First-principles data

zirconium triselenide (ZrSe3) (space group P21/m, #11), biaxial ε_∥ = +1%, (001) plane by rev-vdW-DF2 => volume 24.2 A^3/atom; vs experiment: unstrained ZrSe3 (P21/m): volume = 23.74 Å³/atom (diffraction)
CrCu3La2P4 (space group P-4m2, #115) by MACE-MPA-0 (machine-learned potential) => softest optical mode frequency at q = 0 (negative if unstable) 68.27 cm-1
C3Hf2 (space group Cmcm, #63) by DFT (LDA) => density of states within about 0.2 eV of the Fermi energy 0.151 states/eV per atom
ordered PbS0.25Te0.75 (space group P4/mmm, #123), [001] axis strained by +2%, remaining dimensions unchanged by DFT-PBEsol (remark: doubtful: the gap is so narrow that the bands may be crossed or inverted) => calculated minimum direct band gap 0.082 eV
MnGaAl3 (space group Imma) by PET-OMat-S (machine-learned potential) => softest optical mode frequency at q = 0 (negative if unstable) -90.60 cm-1
TiBi2FeO6 (space group R3) by MACE-MPA-0 (machine-learned potential) => G_VRH 24.70 GPa, Hill-averaged Young's modulus 68.10 GPa, C11 183.2 GPa, C12 125.0 GPa, C13 50.33 GPa, C33 101.5 GPa
high quartz (silica), [0001] axis strained by +2.4%, remaining dimensions unchanged by MACE-MPA-0 (machine-learned potential) => E_strained − E_unstrained 5.042 meV per atom, applied uniaxial stress (σ > 0 for tension) 4.788 GPa
Ga2MgTe4 (space group Fmm2, #42) by HLE16 => median energy of optical transitions 4.635 eV
Au2CdGeTe4 (space group I-42m, #121) by DFT-r2SCAN => theoretical density 7.154 g cm⁻³, average nearest-neighbor distance 2.697 angstrom, a-axis lattice constant 6.371 angstrom, cell length c 12.46 angstrom, mean distance between the gold site and the 4 closest atoms 2.719 angstrom
Al4AsPSb2 (space group Cm, #8), ε_[001] = -1.5%, uniaxial by DFT-HSE06 => calculated minimum direct band gap 1.690 eV, hole conductivity effective mass (directional harmonic mean) 0.255 mₑ, E_strained − E_unstrained 1.862 meV per atom, applied uniaxial stress (σ > 0 for tension) -1.543 GPa
Al4CoIr2Ni (space group P4mm, #99) by DFT-PBEsol => heat of formation -0.78 eV per atom
CuCrCl3Br (space group P1) by DFT-HSE06 (remark: not the ground state; doubtful) => hole conductivity effective mass (directional harmonic mean) 4.342 mₑ
F5GaMg (space group C2/c, #15) by DFT-PBEsol => volume 11.9 A^3/atom
silicon monoselenide (SiSe) (space group Imma, #74) by HSE06+D3(BJ) => calculated energy band gap 0.76 eV
InRhU (space group P-62m, #189) by N12 => net magnetic moment μ 0.68 μB/atom
AlCo3Ta2 (space group Cmmm, #65) by DFT-r2SCAN => volume 13.1 A^3/atom
Cu2O3Sr (space group Cmmm, #65), +1.2% shear deformation between [001] and [010] by DFT-r2SCAN => density of states within about 0.2 eV of the Fermi energy 0.309 states/eV per atom, E_strained − E_unstrained 0.123 meV per atom, shear stress 0.228 GPa
AsB4NP2 (space group P3m1, #156) by DFT-r2SCAN => heat of formation -0.16 eV per atom
CuGa3Sc2 (space group P3m1, #156) by PET-OMAD-S (machine-learned potential) => softest optical mode frequency at q = 0 (negative if unstable) 120.1 cm-1
FeHf2Mn3 (space group R-3m, #166), biaxial ε_∥ = +2.25%, (10-10) plane by PBEsol+DMFT => calculated energy band gap 0.00 eV
CrNi2Sn (space group Pm-3m, #221) by MACE-MPA-0 (machine-learned potential) (remark: not the ground state) => polycrystalline P-wave velocity 4.543 km s⁻¹, S-wave velocity of the polycrystalline material 2.001 km s⁻¹, Debye temperature from elastic wave velocities 278.1 K
Ir3NiGa2 (space group P-3m1) by DFT-r2SCAN => heat of formation -0.31 eV per atom
Li9NSe3 (space group Pm-3m, #221) by DFT-r2SCAN => heat of formation -1.16 eV per atom
GaBP2 (space group P-4m2) by DFT-r2SCAN => C13 69.27 GPa, C33 238.6 GPa, C44 107.0 GPa, polycrystalline Poisson's ratio ν (Hill average) 0.196, hardness (Vickers, empirical estimate) 13.74 GPa, polycrystalline P-wave velocity 7.979 km s⁻¹
L11 CuPt (space group R-3m, #166) by DFT-r2SCAN => a-axis lattice constant 2.717 angstrom, cell length c 12.81 angstrom, theoretical density 15.73 g cm⁻³, average nearest-neighbor distance 2.649 angstrom, shortest Cu–neighbor distance in the first coordination shell 2.649 angstrom, longest center-to-vertex distance in the Cu coordination polyhedron 2.717 angstrom; vs experiment: a = 2.7, c = 12.9 Å (L1_1 (rhombohedral, ordered)); CuPt (rhombohedral mineral, R-3m): density = 15.63 g/cm³ (calculated from X-ray cell)
Cr7Pb (space group I4/mmm, #139) by DFT-PBEsol (remark: doubtful) => C13 107.4 GPa, C33 256.1 GPa, C44 100.4 GPa, maximum site-projected spin moment 1.875 μB, polycrystalline Poisson's ratio ν (Hill average) 0.253, polycrystalline P-wave velocity 5.636 km s⁻¹
Cu2HfP2 (space group P-3m1, #164), biaxial ε_∥ = -0.5%, (0001) plane by PET-OMAD-S (machine-learned potential) => volume 14.8 A^3/atom
ordered CaIn0.8Al0.2 (space group P4/mmm, #123) by DFT-PBEsol => volume 26.8 A^3/atom
MgO (space group I4/m) by BEEF-vdW => volume 14.6 A^3/atom; vs experiment: MgO (Fm-3m): volume = 9.35 Å³/atom (300 K, diffraction)
L12 Pt3Sn (space group Pm-3m, #221) by DFT-HSE06 => calculated energy band gap 0.00 eV
O12Sc6Te (space group R-3, #148), pressure: 8 GPa by DFT-PBEsol => volume 10.8 A^3/atom
Al3Cu2HfNiSc2 (space group Amm2, #38) by DFT-PBEsol => volume 15.9 A^3/atom